{"formula": "RhLaSi3", "sg": "I4mm", "xc": "GGA-PBEsol", "lattice constant a [Å]": 4.239, "lattice parameter c [Å]": 9.795, "observed": "a = 4.269, c = 9.836 Å (BaNiSn3-type tetragonal, 300 K, powder X-ray diffraction)"}